Calculated properties

crystal; symmetry; case; method; remark; theoretical electronic band gap [eV]; measured
Al2Cu4NbTi; Pmm2, No. 25; -; HSE06; -; 0.00; -
GaIn3TeS3; Pm, No. 6; biaxially strained by +1.5% in the (001) plane, cell otherwise fixed; revM06; -; 3.18; -
HgSn2Pb2Se5; Cm, No. 8; at the lattice parameters of Pb2Sn2HgS5; rev-vdW-DF2; -; 0.21; -
Al6Fe3Mn; Amm2, No. 38; -; AM05; -; 0.00; -
Mg2ScSn; P4/mmm; +1.2% biaxial strain in the (001) plane; r²SCAN+SOC; -; 0.00; -
AgAuMgLa; R3m, No. 160; -; HSEsol; -; 0.00; -
nickel trialuminide (NiAl3); C2/m, No. 12; -; LDA; -; 0.00; NiAl3 (Pnma): band gap = 0 eV (metallic, no gap)
FeMn2CoAl2; I4/mmm; -; PBEsol; -; 0.00; -
Al3B2P3As2; R3m, No. 160; (0001) in-plane biaxial strain of -0.75%; HSEsol; -; 0.82; -
MgRb2I3Cl; Immm, No. 71; -; PBEsol; -; 3.22; -
HfGe; Pnma, No. 62; -; HSE06; -; 0.00; band gap = 0 eV (metallic, no gap)
CdPbSe2; R-3m, No. 166; under uniaxial strain of +1% in the [0001] direction; PBEsol; -; 0.29; -
GaIn2P3; I-4m2, No. 119; at 1 GPa; HSE06; -; 1.71; -
CaIn2Si2; P-3m1; -; HSE06; -; 0.00; -
Hg5S3SeTe; R3m, No. 160; -; optPBE-vdW; -; 0.00; -
Cd2Hg2ZnS5; I-4m2; -1.5% biaxial strain in the (001) plane; HSE06; -; 1.46; -
HSbS2; C2/m, No. 12; (010) in-plane biaxial strain of +1.6%; DD-PBE0+SOC; -; 1.98; -
Al4Te3SeAt4; P1; at 1 GPa; rVV10; -; 0.91; -
BiLi2CsBr6; R-3, No. 148; -; SCAN0; -; 5.09; -
MgK2GeSe4; I-42m, No. 121; -; RS-DDH; -; 3.44; -
mercury telluride (HgTe); P3221, No. 154; -; DD-r²SCANH; -; 1.40; HgTe (phase not stated): band gap = 0.0 eV (zero-gap material)
RbAgPbF6; P312; on the lattice of CsAgPbF6; HSE06; -; 3.48; -
Sn2Al3RhSc3; P-62m, No. 189; -; r²SCAN+D3(BJ); -; 0.00; -
ZnBeTe2; Pmn21, No. 31; +2.4% [001] uniaxial strain, lateral dimensions fixed; HSE06; -; 2.78; -
W2InScO8; P-3m1, No. 164; -; HSE06; -; 4.86; -
CeCuGe; P63/mmc; +1.6% biaxial strain in the (0001) plane, other dimensions held; AM05; -; 0.00; -
BiCo2Mn; Immm, No. 71; -; r2SCAN; -; 0.00; -
NbGaSr2O6; Fm-3m, No. 225; -; vdW-DF2; -; 3.24; NbGaSr2O6 (I4/m): band gap = 3.8 eV (powder, diffuse reflectance)
SnSi7; Pmm2; at 1.5 GPa; PBEsol; doubtful: the gap is so narrow that the bands may be crossed or inverted; 0.14; -
Tl2LaAcSeS3; Pm, No. 6; -; HSE06; -; 2.75; -
NbAlPb2O6; Pmm2, No. 25; -; M05-2X; -; 5.77; -
half-Heusler PtTiGe; F-43m, No. 216; under uniaxial strain of +2% in the [001] direction; SOGGA11; -; 0.90; -